PbBiFeTiO6 [Imm2] (-1.5% biaxial strain in the (100) plane) was studied in r2SCAN, where its net moment equals 0.5 μB per atom.
layered perovskite LiLaTiO4 ((001) biaxial strain, ε = -1.5%) was studied in PBE+D3(BJ), where its volume equals 12 Å³ per atom. Experimentally, unstrained LiLaTiO4 (P4/nmm) has a volume of 12.28 Å³/atom (diffraction).
Within PBE, Ir9Co2Zn6B5 [Pmm2] is found to have a net moment of 0.0 μB per atom.
Within PET-OMat-S (machine-learned potential), a two-dimensional structure of BiSbS3 is found to have a mean in-plane Young's modulus of the sheet of 58.04 N/m.
Within HSE06, ScBN2 [P-6m2] (remark: doubtful: the k-points may have missed a band edge, or a crossing of bands) is found to have a calculated smallest direct gap of 0.198 eV.
TiWO4 [Pc] was studied in SevenNet-l3i5 (machine-learned potential), where its lowest optical phonon at the zone centre (negative if imaginary) equals 104.7 cm⁻¹.
Within HSE06@PBE, YLuTa2O8 [C2] (+2.4% biaxial strain in the (001) plane) is found to have a calculated band gap of 6.1 eV.
β-divanadium hydride [C2/m] ((001) biaxial strain, ε = +1.5%) was studied in PBE, where its density of states within about 0.2 eV of the Fermi level equals 0.731 states/eV per atom, its mean Fermi velocity equals 3.301 10⁵ m/s, its energy relative to the unstrained cell equals 3.226 meV/atom and its mean in-plane stress, positive in tension equals 4.030 GPa.
cristobalite-type boron arsenate was studied in LDA, where its volume equals 11 Å³ per atom. Experimentally, it has a volume of 11.26 Å³/atom (diffraction).
ordered W0.5Mo0.5Te2 [Cm] (pressurized to 4 GPa) was studied in WC, where its calculated smallest direct gap equals 0.892 eV.
fcc platinum was studied in r2SCAN, where its elastic constant C44 equals 53.97 GPa. As measured, Pt (Fm-3m) has a C44 of 76.5 GPa (single crystal, 300 K).
33R-silicon carbide (under uniaxial strain of +3% in the [11-20] direction) was studied in PBEsol, where its hole mass (harmonic mean over directions) equals 0.691 m_e, its energy relative to the unstrained cell equals 12.69 meV/atom and its uniaxial stress, positive in tension equals 12.89 GPa. Experiment gives unstrained SiC (4H, P63mc) a hole mass of 1 m_e (300 K).
Within PBEsol, BaCaTi2O6 [Pm] is found to have a mean electron mass of 0.67 electron masses.
Within Tersoff (force field), lonsdaleite germanium ((0001) biaxial strain, ε = -2.4%) is found to have a lowest optical phonon at the zone centre (negative if imaginary) of 116.3 cm⁻¹.
GeZr2O6 [Immm] (on the lattice of HfZr2O6) was studied in LDA (remark: doubtful), where its hole mass (harmonic mean over directions) equals 0.868 m_e.
Within SevenNet-0 (machine-learned potential), HfSiC2 [P63mc] is found to have a shear modulus (Hill average) of 67.88 GPa, a Young's modulus (Hill average) of 182.0 GPa, an elastic constant C11 of 314.6 GPa, an elastic constant C12 of 150.3 GPa, an elastic constant C13 of 117.9 GPa and an elastic constant C33 of 315.6 GPa.